Computed values

Al6Ga2Mn (No. 190) was studied in DFT (PBEsol), where its volume equals 15.3 Å³/atom. GaSH (No. 38) was studied in r²SCAN+D3(BJ), where its volume equals 18.9 Å³/atom. Within DFT (PBEsol), Mo2Ni (I4/mcm) (-1.6% biaxial strain in the (001) plane) is found to have a volume of 13.5 Å³/atom. CdNi6Ta (No. 123) was studied in LAK, where its volume equals 13.0 Å³/atom. nickel digermanide (No. 12) was studied in PET-OMat-S (machine-learned potential), where its volume equals 15.5 Å³/atom. Within EAM (force field), NiFe7 (No. 47) (-1% biaxial strain in the (100) plane) is found to have a volume of 11.4 Å³/atom. Within MS-B86bl, HfTi2PdNi3Sb4 (Pm) is found to have a volume of 18.3 Å³/atom. Within r²SCAN+D3(BJ), C12H12N2Te2 (No. 2) is found to have a volume of 11.2 Å³/atom. In experiments on C12H12N2Te2 (P-1), the volume is 11.63 Å³/atom (93 K, diffraction). Within r2SCAN meta-GGA, GaTlO2 (No. 46) is found to have a volume of 15.8 Å³/atom. ScBiLa2Se6 (No. 225) (at 1 GPa) was studied in DFT (PBEsol), where its volume equals 27.9 Å³/atom. Within SevenNet-l3i5+D3(BJ) (machine-learned potential), MgTe2O5 (No. 15) is found to have a volume of 14.1 Å³/atom. When MgTe2O5 (Pbcn) is measured, the volume is 14.44 Å³/atom (295 K, diffraction). Hf2BiKO6 (No. 146) was studied in LDA+U, where its volume equals 13.4 Å³/atom. 8H-zinc sulfide (+2.4% biaxial strain in the (11-20) plane) was studied in DFT (PBEsol), where its volume equals 19.8 Å³/atom. Experimentally, unstrained ZnS (8-layer polytype, P63mc) has a volume of 19.71 Å³/atom (diffraction). Al2WZr2 (No. 127) was studied in PET-MAD-S 1.6 (machine-learned potential), where its volume equals 18.5 Å³/atom. Within r2SCAN meta-GGA, ordered Cd0.4Zn0.6Se (No. 119) (+3.6% biaxial strain in the (001) plane) is found to have a volume of 25.6 Å³/atom. Within r2SCAN meta-GGA, BiLaKCsS4 (No. 10) is found to have a volume of 30.4 Å³/atom. Within r²SCAN+D3(BJ), niobium diselenide (No. 205) is found to have a volume of 21.4 Å³/atom. In the lab, NbSe2 (P-6m2) shows a volume of 21.56 Å³/atom (diffraction). Within DFT (PBEsol), ordered In2.5Ga0.5Te4 (No. 82) (at 2 GPa) is found to have a volume of 28.3 Å³/atom. Cu3MoTe4 (No. 215) was studied in r2SCAN meta-GGA, where its volume equals 25.6 Å³/atom. Within r2SCAN meta-GGA, IrSrBa2S6 (No. 225) is found to have a volume of 26.3 Å³/atom. Pt2VSnSe8 (No. 10) was studied in rVV10, where its volume equals 23.1 Å³/atom. Within HSE06 hybrid DFT, Zr2NbC2 (No. 71) is found to have a volume of 14.5 Å³/atom. Within r2SCAN meta-GGA, Sr3Al3Ge2TaO14 (No. 150) is found to have a volume of 13.2 Å³/atom. Within DFT (PBEsol), Cd3GeTe4 (Pm-3m) is found to have a volume of 26.6 Å³/atom.